First-principles data

Crystal & Space group & Theory & Remark & Computed smallest direct gap [eV] & experimental value \\
\hline
Sb$_{2}$S$_{2}$Se & Immm & r²SCAN & doubtful: the gap is so narrow that the bands may be crossed or inverted & 0.080 & Sb2S2Se (alloy, Pnma): band gap 1.42 eV (film, optical transmission) \\
thallium lead bromide Tl$_{2}$PbBr$_{4}$ & C2/m & HSE & - & 2.978 & - \\